Computed values

At the PBE level, NbTaSe<sub>8</sub>(100) in No. 89 (5.9 Å film) (remark: doubtful: it includes the strain energy of another functional's geometry) shows a γ<sub>surf</sub> of 0.05 J m-2.

According to MACE-MPA-0 (machine-learned potential), SnCu<sub>2</sub>Ag in No. 11 has a bulk modulus K of 89 GPa.

According to PBEsol, a neutral silicon vacancy defect (site 2 of 4) in NiPt<sub>2</sub>CoSi<sub>4</sub> in No. 6 (32-atom cell) has a DOS within ~0.4 eV of E<sub>F</sub> of 0.338 states/eV per atom.

At the LDA level, ScLa<sub>3</sub>O<sub>6</sub> in No. 146 (remark: doubtful: it includes the strain energy of another functional's geometry) shows a formation energy of -3.72 eV/atom.

At the rev-vdW-DF2 level, a 2D slab of CrOCl in No. 59 (2 layers) shows an ionization potential (IP) of 5.80 eV.

At the PBE level, the (10-10) surface of LiZrTa in P63/mmc (8.2 Å film) shows a γ<sub>surf</sub> of 1.32 J m-2.

At the PBE level, a 2D slab of CrBr<sub>3</sub> (remark: doubtful) shows an effective mass of electrons of 6.54 m₀.

According to PBE, InGaB2N4 in I-4 has a calculated largest gap near E<sub>F</sub> of 2.809 eV and a calculated occupied-unoccupied gap of 2.809 eV.

At the LDA (VWN) level, RuNi(110) in No. 123 (10.9 Å film) shows a DOS within ~0.2 eV of E<sub>F</sub> of 1.536 states/eV per atom.

At the PBE level, the (11-20) surface of TaS in P-6m2 (9.8 Å film) shows a DOS within ~0.2 eV of E<sub>F</sub> of 0.651 states/eV per atom.

At the PBE level, K<sub>8</sub>SeS<sub>3</sub> in No. 221 shows a calculated bandgap energy of 2.24 eV.

At the PBE+D3(BJ) level, a 2D slab of GaInSSe in No. 160 (2 layers) (remark: doubtful) shows a CBM depth below vacuum of 4.03 eV.

At the PBE level, Pt<sub>2</sub>La<sub>3</sub> in No. 148 shows a DOS within ~0.4 eV of E<sub>F</sub> of 0.985 states/eV per atom.

According to PET-OMat-S (machine-learned potential), PbSi<sub>5</sub>(110) in No. 12 (7.8 Å film) has a γ<sub>surf</sub> of 0.91 J m-2.

At the vdW-DF-C09 level, the (100) surface of Ni2GaBi in Pmn21 (8.1 Å film) (remark: doubtful: it includes the strain energy of another functional's geometry) shows a γ<sub>surf</sub> of 1.47 J m-2.

At the optB88-vdW level, P substituting for Si (site 1 of 3) in Ge5Si3 in Cm (16.7% P) shows a calculated occupied-unoccupied gap of 0.000 eV.

According to PBEsol+D3, a sheet of BiSbTe3 in C2/m (1 layer) has a calculated bandgap energy of 0.89 eV.

According to PBEsol, Si<sub>3</sub>Ge<sub>2</sub>Sn(100) in No. 44 (6.0 Å film, hydrogen-capped) has an ionization potential (IP) of 4.51 eV.

At the PBEsol level, Bi<sub>2</sub>GaIn(001) in No. 115 (19.1 Å film) (remark: doubtful) shows a DOS within ~0.2 eV of E<sub>F</sub> of 0.276 states/eV per atom.

According to PBEsol, a neutral indium vacancy defect in Ga<sub>2</sub>InAu<sub>2</sub> in No. 194 (30-atom cell) has a DOS within ~0.4 eV of E<sub>F</sub> of 0.357 states/eV per atom.

According to rev-vdW-DF2, antimony on the zirconium site in PbZrBa<sub>2</sub>O<sub>6</sub> in No. 123 (1 in 4) has a calculated largest gap near E<sub>F</sub> of 0.767 eV and a calculated occupied-unoccupied gap of 0.000 eV.

According to PBEsol, the (11-20) surface of HgCdSTe in P3m1 (4.4 Å film) has a CBM depth below vacuum of 3.75 eV.

At the PBEsol level, NbTiO<sub>4</sub> in No. 44 shows a lattice parameter along the a axis of 3.904 angstrom, a unit-cell parameter b of 6.094 angstrom, a unit-cell edge length c of 9.021 angstrom, a calculated density of 3.169 g/cm3, a mean nearest-neighbour (NN) spacing of 1.886 angstrom and a shortest nearest-neighbor distance of 1.829 angstrom.

According to PBEsol, Cu<sub>2</sub>Sb(100) in No. 129 (6.1 Å film) (remark: doubtful: it includes the strain energy of another functional's geometry) has a γ<sub>surf</sub> of 1.05 J m-2.

According to PBE, w-BN(11-20) in No. 186 (5.1 Å film) (remark: doubtful: it includes the strain energy of another functional's geometry) has a γ<sub>surf</sub> of 2.13 J m-2.

At the PBEsol level, a neutral Co vacancy (site 1 of 2) in Co3NiSi8 in C2/m (36-atom cell) shows a mean outward relaxation of the nearest neighbours around the defect of -0.069 angstrom and a largest displacement magnitude among host-lattice atoms of 0.126 angstrom.

Experimentally, WNiSr2O6 (I4/m) has a volume of 12.22 Å³/atom (diffraction). At the CHGNet 0.3.0+D3(BJ) (machine-learned potential) level, double perovskite WNiSr<sub>2</sub>O<sub>6</sub> in No. 87 (remark: not the ground state) shows an atomic volume of 12.5 Å3/atom.

In experiments on Cu2Mg (Fd-3m), the formation enthalpy is -38.09 kJ/mol, or -0.1316 eV/atom (calorimetry). According to WC, Cu<sub>2</sub>Mg in No. 227 has a formation energy of -0.15 eV/atom.

According to PBE, Mg<sub>5</sub>Cd<sub>3</sub>S<sub>5</sub>Se<sub>3</sub> in No. 8 has an atomic volume of 25.5 Å3/atom.

According to PBE, a neutral silver vacancy defect in Ag<sub>2</sub>Li in No. 164 (27-atom cell) has a mean outward relaxation of the nearest neighbours around the defect of -0.026 angstrom and a largest displacement magnitude among host-lattice atoms of 0.034 angstrom.

According to LDA, Al<sub>2</sub>GaYN<sub>4</sub>(010) in No. 12 (7.7 Å film) has a calculated bandgap energy of 0.00 eV.

According to r2SCAN, the (010) surface of Pb4SSeTe2 in C2/m (4.4 Å film) has an ionization potential (IP) of 4.90 eV.